Computed values

Crystal, Symmetry, Case, Functional, Volume per atom [Å³ per atom], lab value
orthorhombic K2V2Br5F, Pmn21, -, DFT (r2SCAN), 28.0, -
orthorhombic Sr3Ga2Al2, Immm, -, DFT (r2SCAN), 29.9, -
orthorhombic TiCrP, Pnma, non-spin-polarized, DFT (r2SCAN), 12.8, TiCrP (P-62m): volume 12.96 Å³/atom (diffraction)
orthorhombic MgCuAs, Pmm2, -, DFT (r2SCAN), 17.6, MgCuAs (P4/nmm): volume 16.31 Å³/atom (diffraction)
rhombohedral SrBiO3, R-3, -, r2SCAN+U, 15.7, SrBiO3 (P21/c): volume 15.38 Å³/atom (diffraction)
Mg3(O2)4, R-3m, -, r2SCAN+rVV10, 10.7, -
tetragonal La2MnAlO6, I4/m, -, DFT (PBE), 11.7, -
monoclinic MgVICl3, P2/m, -, r2SCAN+U, 26.0, -
rhombohedral VWF6, R-3, -, r2SCAN+U, 13.6, -
defect chalcopyrite CdAl2Te4, I-4, -, DFT (PBEsol), 31.7, -
Sr3(AsO4)2, R-3m, -, DFT (PBE), 17.9, -
Ag4GeS4, P-421c, -, DFT (PBE), 20.2, -